Calculated properties

hexagonal diamond Si, +1.5% biaxial strain in the (0001) plane by PBEsol (remark: doubtful: the gap is so narrow that the bands may be inverted) => m_e* 0.27 m_0 [experiment: unstrained Si (phase not stated): electron mass = 0.19 m_e (lowest value of the anisotropic mass)]
BiSb3S6, two-dimensional crystal by HSE06@PBE => conduction band minimum below the vacuum level 4.90 eV
Re3SnS4Se4 (space group Pmm2) by r²SCAN+rVV10 (remark: doubtful: it includes the strain energy of another functional's geometry) => formation enthalpy -0.27 eV/atom
KLaZrTiO6 (space group F-43m) by PBEsol => m_e* 0.58 m_0
hafnium tungsten molybdenum nitride (Hf2WMoN4) (space group P4mm) by PET-OMat-S (machine-learned potential) => bulk modulus B 289 GPa
MgW intermetallic (space group Cmmm), -2% biaxial strain in the (010) plane by PBEsol => V/N 16.2 Å^3/atom [experiment: unstrained MgW (P2/c): volume = 32.58 Å³/atom (diffraction)]
NbWTe4, sheet by LDA => lattice constant a 3.512 Å, cell length b 6.084 Å, mean nearest-neighbor separation 2.717 Å, thickness between the outermost atoms 3.828 Å, d_min(W–first shell) 2.698 Å, d_max from W to its first coordination shell 2.724 Å
barium aluminum hafnium oxide (BaAl2HfO6) (space group P4/mmm), at 7.5 GPa by optB86b-vdW => computed lowest direct band-gap energy E_dir 2.581 eV